{"compound": "chalcopyrite-type BeSiP2", "method": "strained cells' stresses (r2SCAN)", "P-wave modulus M as provided to AMSET [GPa]": 201}
{"compound": "orthorhombic TiVO4", "space_group": "Cmmm", "method": "r2SCAN+U", "magnetic moment per atom [μB per atom]": 0.00}
{"compound": "hexagonal AlTi4N3", "space_group": "P63/mmc", "method": "r2SCAN, from the Fermi surface", "average plasma frequency ωp [eV]": 1.71}
{"compound": "Ni3V2O8", "space_group": "Cmce", "system": "temperature: 300", "method": "Boltzmann equation in PET-OMat, on a structure that the potential relaxed and DFT didn't", "mean frequency-normalised phonon linewidth at 300 K from MLIP-based Boltzmann transport [%]": 1.64, "wave-like tunneling fraction of κL at 300 K from the Boltzmann transport equation with a machine learning potential [%]": 4.48, "fraction of the scattering of heat-carrying phonons arising from four-phonon (4ph) processes at 300 K in a Boltzmann transport calculation with a machine learning interatomic potential (MLIP) [%]": 3.5, "κ-weighted median phonon MFP (MLIP, BTE, 300 K) [nm]": 48.8}
{"compound": "beta-molybdenum monoboride", "method": "r2SCAN, with independent particles", "imaginary part of the film's refractive index at 365 nm": 2.15, "365 nm refractive index (RI) of the film": 2.76}
{"compound": "monoclinic Ta2Mo2C3", "space_group": "C2/m", "method": "r²SCAN", "magnetic moment per atom [μB per atom]": 0.00}
{"compound": "rhombohedral ZnGaAsS", "space_group": "R3m", "method": "HSE06 with spin-orbit coupling where it matters, over all directions", "conduction-band effective mass [m0]": 0.15}
{"compound": "orthorhombic Sr2LaTa3O11", "space_group": "Immm", "method": "r²SCAN", "calculated band-gap energy [eV]": 3.59}
{"compound": "Rh8Zn5B4", "space_group": "Cmmm", "system": "(120) surface", "method": "r²SCAN", "surface energy γ [J/m2]": 1.84}
{"compound": "trigonal AlGeO3", "space_group": "P-31m", "method": "r2SCAN, of the electrons alone, at long wavelengths", "linear birefringence": 0.093, "RI": 1.821}
{"compound": "CuBS2", "space_group": "I-42d", "system": "(102) surface", "method": "r2SCAN+rVV10", "surface energy γ [J/m2]": 0.67}
{"compound": "orthorhombic ZnAl2GeN4", "space_group": "Pmn21", "method": "HSE06", "formation enthalpy [eV/atom]": -0.89}
{"compound": "cubic dimagnesium silicide", "method": "r2SCAN, quasi-harmonic to first order", "r²SCAN orientation-averaged coefficient of linear thermal expansion at 300 K [ppm/K]": 13.8, "r2SCAN average linear TEC in the range 300–1000 K [ppm/K]": 14.9, "average Grüneisen parameter at 300 K (r2SCAN)": 1.34, "thermal pressure coefficient αK_T at 300 K calculated with r²SCAN [MPa/K]": 2.34, "experiment": "linear thermal expansion coefficient = 14.8 10⁻⁶/K (CaF2 type), Grüneisen parameter = 1.17 (polycrystal, 295 K, macroscopic value from thermal expansion and calorimetry)"}
{"compound": "tetragonal ordered Mg0.25Hg0.5Cd0.25Te", "space_group": "I-42m", "method": "HSE06", "calculated minimum vertical gap between the valence and conduction bands [eV]": 1.06, "bandgap calculated with spin–orbit coupling (SOC) [eV]": 0.77, "density [g/cm³]": 6.23, "energy above the lowest-energy combination of other phases [meV per atom]": 8}
{"compound": "zinc-blende aluminium antimonide", "method": "a calculation of effective masses (r2SCAN on HSE06's structure, without spin-orbit coupling)", "splitting between the top two valence bands at the VBM [eV]": 0.00}
{"compound": "monoclinic Bi3ScS6", "space_group": "P21/m", "method": "r²SCAN", "bulk elastic modulus [GPa]": 37}